First-principles data

According to PBEsol, ordered AlP0.2As0.8 in #160 (+0.5% biaxial strain in the (0001) plane) has an orientationally averaged effective hole mass (harmonic average) of 0.257 mₑ, an E_strain of 0.534 meV per atom and an average of the two in-plane principal stresses (tension taken as positive) of 0.806 GPa.
According to HSE06, NaSbOSe in #160 has a computed minimum direct band gap of 2.463 eV.
At the r²SCAN level, aluminum tantalate in #65 shows a volume per atom of 10.4 A^3/atom. Experimentally, AlTaO4 (C2/m) has a volume of 11.73 Å³/atom (diffraction).
According to PBEsol, a sheet of BAs has a computed band gap of 0.74 eV.
According to PBEsol, YSc2GaN4 in #12 has a lattice parameter a of 10.61 Å, a unit-cell parameter b of 3.197 Å, a cell length c of 5.552 Å, a theoretical density of 5.429 g cm⁻³, an avg. NN distance rNN of 2.214 Å and an angle between the a and c axes of the conventional cell of 98.55 deg.
According to PBE, Na2I3 in #167 (at 8 GPa) has a lattice parameter a of 6.558 Å, a cell length c of 22.63 Å, a theoretical density of 5.043 g cm⁻³, an avg. NN distance rNN of 2.938 Å and an average of the 7 shortest interatomic distances from the Na site of 3.005 Å.
According to SevenNet-0 (machine-learned potential), Fe7Pt8Mn in #65 has a formation enthalpy of -0.18 eV/atom.
At the PBEsol level, Hf3MoN2 in #38 (+3.6% uniaxial strain along [001], other dimensions held) shows an electronic density of states near the Fermi level (within about 0.2 eV) of 0.552 states/eV per atom, an E_strain of 23.27 meV per atom and a uniaxial stress (+ tensile, − compressive) of 13.62 GPa.
According to PBE, TiHfCN in #123 (+0.75% biaxial strain in the (001) plane) has a volume per atom of 11.2 A^3/atom.
At the HSE06@PBE level, SrPbSn2O6 in #123 (on the lattice of SrCaSn2O6) shows a computed band gap of 3.09 eV.
At the PBEsol level, WPO5 in Pnma (+0.5% biaxial strain in the (001) plane) shows a volume per atom of 14.2 A^3/atom. When unstrained WPO5 (Pna21) is measured, the volume is 13.67 Å³/atom (diffraction).
At the PBE level, NaLiMn2S4 in #25 (+1% biaxial strain in the (001) plane) (remark: not the ground state) shows a magnetization M of 1.00 μB/atom.
At the PBEsol level, Co3Ni4Si4 in #156 shows a volume per atom of 11.0 A^3/atom.
At the EAM (force field) level, Fe2PtCo in #47 (remark: without LO-TO splitting) shows a top zone-centre optical mode of 281 cm^-1.
According to PBE, RbZn4As3 in P4/mmm (+0.75% biaxial strain in the (001) plane) has an ε⊥ (normal to the (001) plane) of -0.539 %.
At the r²SCAN level, ordered Sn0.25Ge0.75Te in #12 (-3.6% uniaxial strain along [100]) shows a maximum distance from Ge to its first-shell neighbors of 3.096 Å and a strain averaged over the two transverse directions of 1.091 %.